Simulation summary

- AcCuF6 (space group R-3m), (11-20) surface, 7.1 Å film: HSE06 hybrid DFT maximum local spin moment 1.210 μ_B
- CoNiCu2 (space group P-6m2), (11-20) surface, 3.7 Å film: HISS (remark: doubtful: the cells may be in different spin or electronic states, so their differences needn't come from the stated change) maximum local spin moment 1.995 μ_B
- Al3Mn4Ta(110) surface (space group P4/mmm, No. 123), 4.2 Å thick layer: DFT (PBEsol) maximum local spin moment 2.803 μ_B
- K2TiF5 (space group Immm), (100) surface, 9.9 Å film: r2SCAN meta-GGA maximum local spin moment 0.779 μ_B
- CsNiC2N2Br (space group I4/mmm): PBEsol+SOC maximum local spin moment 1.442 μ_B, maximum magnitude of the site-projected orbital moment 0.108 μ_B
- SrInClBr2 (space group P21/m), neutral Cl vacancy, 30-atom cell: DFT (PBEsol) (remark: doubtful: a label or description may not fit the structure that was computed) maximum local spin moment 0.164 μ_B
- Ca2VMnO7 (space group Cm): optB88-vdW maximum local spin moment 1.516 μ_B
- YbVO3 (space group Pnma): HSE12 maximum local spin moment 1.485 μ_B [experiment: ordered moment 1.2 μB (distorted perovskite, for V, 4.2 K, neutron diffraction)]
- VMnInF6(11-20) surface (space group P312, No. 149), 8.2 Å thick layer: r2SCAN meta-GGA maximum local spin moment 4.443 μ_B
- Ag2FeGeSe4 (space group Pm): r2SCAN meta-GGA maximum local spin moment 3.378 μ_B
- BaTiNiAs2 (space group I-4m2), (100) surface, 6.0 Å film: HSE06 hybrid DFT maximum local spin moment 0.730 μ_B
- BiAm (space group R-3m, No. 166): DFT (PBEsol) maximum local spin moment 6.327 μ_B
- cubic FeAgCs2Cl6(110) surface, 14.3 Å thick layer: r2SCAN meta-GGA (remark: not the ground state) maximum local spin moment 4.021 μ_B
- TaFePb2O6(100) surface (space group I4/m, No. 87), 5.6 Å thick layer: r2SCAN+rVV10 (remark: not the ground state) maximum local spin moment 3.849 μ_B
- NiO (space group R-3m, No. 166): AK13 maximum local spin moment 1.519 μ_B [experiment: ordered moment 2 μB (rhombohedral, for Ni, neutron diffraction)]
- MoCs2OF5(100) surface (space group I4mm, No. 107), 6.4 Å thick layer: HSEsol maximum local spin moment 0.528 μ_B
- V2CdBr6 (space group C2/m), sheet, 1 layer: HSE12 (remark: not the ground state) maximum local spin moment 2.743 μ_B
- MnBa2O4 (space group I4/mmm, No. 139): HSE03 (remark: not the ground state) maximum local spin moment 2.769 μ_B
- AsOF (space group Cc, No. 9), arsenic-site germanium (Ge_As), site fraction 1/12: optB86b-vdW (remark: doubtful: differences from other cells or methods may come from unequal k-meshes, smearings or other settings) maximum local spin moment 0.366 μ_B
- Fe2CsSe3(110) surface (space group Cmcm, No. 63), 22.1 Å thick layer: HISS maximum local spin moment 3.198 μ_B
- SnFeAg2Se4 (space group Pmn21, No. 31): r2SCAN meta-GGA maximum local spin moment 3.392 μ_B
- OsCoF6(11-20) surface (space group R-3, No. 148), 13.0 Å thick layer: r2SCAN+rVV10 maximum local spin moment 2.699 μ_B
- wolframite WNiO4: r2SCAN+rVV10 (remark: not the ground state) maximum local spin moment 1.671 μ_B [experiment: ordered moment 2.25 μB (for Ni, by neutron diffraction, on a single crystal)]
- MnLiNaS2 (space group P1, No. 1): mBEEF maximum local spin moment 4.355 μ_B